We ran vdW-DF-cx on ordered PbTe0.8Se0.2 (R-3m) and found that its average volume per atom is 33 A^3/atom. We ran PBEsol on As2 O1 Zr6 (C2/m) and found that its average volume per atom is 18 A^3/atom. When Li7 Pb2 (P-3m1) is calculated with r²SCAN, the average volume per atom is 18 A^3/atom. Experimentally, Li7 Pb2 (P-3m1) has a volume of 18.66 Å³/atom (diffraction). We ran r2SCAN+rVV10 on Cd2 Te3 Zn1 (Cc) and found that its average volume per atom is 32 A^3/atom. When Nb2 O7 Sn2 (C2/m) is calculated with r2SCANh, the average volume per atom is 14 A^3/atom. We ran r²SCAN on L12 FeNi3 (Pm-3m) and found that its average volume per atom is 11 A^3/atom. When it is measured, the volume is 11.14 Å³/atom (diffraction). When monoclinic Na3YCl6 (P21/c) is calculated with r2SCAN+rVV10, the average volume per atom is 24 A^3/atom. In the lab, it shows a volume of 25.23 Å³/atom (293 K, diffraction). When PrNiGe3 (Cmmm) is calculated with r²SCAN, the average volume per atom is 19 A^3/atom. When Bi1 Sc1 Se3 (P21/m) is calculated with r2SCANh, the average volume per atom is 28 A^3/atom. We ran r²SCAN on hcp Mn (spin polarisation off) and found that its average volume per atom is 10 A^3/atom. In the lab, Mn (I-43m) shows a volume of 12.21 Å³/atom (298 K, diffraction). We ran r²SCAN on α-MoO3 (Pnma) and found that its average volume per atom is 13 A^3/atom. Measurements on MoO3 (Pnma) find a volume of 12.68 Å³/atom (293 K, diffraction). We ran r²SCAN on As24 Co23 Pt1 Rh24 (Pm) and found that its average volume per atom is 13 A^3/atom. When C3 Hf4 O1 (Pm) (spin polarisation off) is calculated with r²SCAN, the average volume per atom is 12 A^3/atom. When O24 Rh1 Sn11 (Pmmm) is calculated with r²SCAN, the average volume per atom is 12 A^3/atom. We ran r²SCAN on tetragonal scheelite BiVO4 (I41/a) and found that its average volume per atom is 13 A^3/atom. When BiVO4 (Pbcn) is measured, the volume is 13.44 Å³/atom (diffraction). When CdIn2SnAs4 (I-42m) is calculated with HSE06+D3, the average volume per atom is 27 A^3/atom. When Si2 Ti2 W1 (P4/mbm) is calculated with PBEsol, the average volume per atom is 14 A^3/atom. When Nb2 O4 Sr1 (Pbcm) is calculated with r²SCAN, the average volume per atom is 13 A^3/atom. We ran r²SCAN on Nd1 Zn1 (Pm-3m) and found that its average volume per atom is 25 A^3/atom. Experimentally, it has a volume of 24.45 Å³/atom (diffraction). When Fe7 O12 Zn2 (I41/amd) is calculated with r2SCAN+U, the average volume per atom is 11 A^3/atom. When LaNi2Si2 (I4/mmm) is calculated with PBEsol, the average volume per atom is 16 A^3/atom. When Ca3 Se4 Sn1 (Pm-3m) is calculated with r2SCAN+rVV10, the average volume per atom is 26 A^3/atom. When BiIrSe (P213) is calculated with r2SCAN+rVV10, the average volume per atom is 21 A^3/atom. We ran r2SCAN+rVV10 on Cd3 S1 Se2 (Cmc21) and found that its average volume per atom is 27 A^3/atom.